DFT results

Cs4TlCl5 (I4) / optB88-vdW (remark: doubtful: it includes the strain energy of another functional's geometry) / energy of formation: -2.0 eV/atom
Ga2Se2S (No. 8), ε_biax = -1.5% in the (100) plane / r²SCAN+D3(BJ)-ATM / volume: 22 Å³/atom
SnHfBa4O8 (No. 65) / mBEEF (remark: doubtful: it includes the strain energy of another functional's geometry) / energy of mixing from Ba2SnO4 and Ba2HfO4 in the I4/mmm structure: -4.403 meV/atom
NbZr3C2N2 (No. 187) / rev-vdW-DF2 / density of states within about 0.2 eV of the Fermi level: 0.373 states/eV per atom
ordered Al0.5Ga0.5 (No. 166), fixed MgGa cell / HSE06 / density of states within about 0.2 eV of the Fermi level: 0.334 states/eV per atom / mean Fermi velocity: 15.30 10⁵ m/s
CdI2-type SiS2 (P-3m1) / LDA / volume: 18 Å³/atom; vs measured: SiS2 (I-42d): volume = 21.34 Å³/atom (diffraction)
Pb2ZnBeP2As2 (No. 1) / HSE06 / volume: 24 Å³/atom
wolframite nickel tungstate, ε_biax = +3% in the (100) plane / HISS (remark: not the ground state) / largest spin moment on one atom: 1.792 μB / energy relative to the unstrained cell: 17.77 meV/atom / mean in-plane stress, positive in tension: 8.868 GPa; vs measured: NiWO4 (P2/c): ordered moment = 2.25 μB (for Ni, by neutron diffraction, on a single crystal)